Computed values

Compound & Symmetry & Case & Theory & Remark & Result & measured \\
\hline
Ca2In8Sn & Cmmm & Hf on the Ca site (Hf(Ca)), 1 in every 6 substituted & DFT-HSE06 & - & average DOS within approximately ±0.4 eV of the Fermi level 0.432 states/eV per atom & - \\
WNi3 & P63/mmc & (0001) face, film thickness 8.4 Å & DFT-r2SCAN & - & mean nearest-neighbour distance 2.494 Å; slab thickness between the outermost nuclei 6.302 Å; minimum distance between any two atoms 2.485 Å & - \\
LaScO3 & P21/m & (0 0 1) face, film thickness 6.4 Å & HISS+SOC & - & calculated band-gap energy 5.2 eV & bulk LaScO3 (Pnma): band gap = 6.0 eV (onset of optical conductivity) \\
chalcopyrite ZnSnP2 & I-42d & Cu on the Sn site (Cu(Sn)), 1 in every 8 substituted & DFT-HSE06 & doubtful: it includes the strain energy of another functional's geometry & energy of substitution 2.8 eV & - \\
Mn2Sn3O8 & C2/m & (1 0 0) face, film thickness 10.0 Å & DFT-PBEsol & - & average DOS within approximately ±0.2 eV of the Fermi level 0.043 states/eV per atom; spin polarization ratio near the Fermi energy 96.69 %; maximum atom-resolved spin moment 4.140 Bohr magnetons & - \\
orthorhombic CuGeO3 & - & P on the Ge site (P(Ge)), 1 in every 6 substituted & DFT-HSE06 & not the ground state; doubtful: the moment doesn't fit the electron count, so bands are partly filled on this k-mesh & calculated largest energy gap near the Fermi level 2.874 eV; calculated HOMO-LUMO gap 0.000 eV; net μ_spin per cell 5.25 Bohr magnetons; maximum atom-resolved spin moment 0.773 Bohr magnetons & undoped CuGeO3 (Pmma): optical gap = 3.5 eV (roughly, at an unstated temperature, from the absorption edge) \\
SrAgZnSi2 & I-4m2 & (1 0 0) face, film thickness 8.5 Å & OFR2 & doubtful: it includes the strain energy of another functional's geometry & surface formation energy 1.0 J m⁻² & - \\
NbW3Pt2Al6 & R3m & - & DFT-PBEsol & - & polycrystalline P-wave velocity 5.726 km s⁻¹; transverse wave speed cT in a polycrystalline solid 3.331 km s⁻¹; Debye temperature from elastic constants 448.7 K & - \\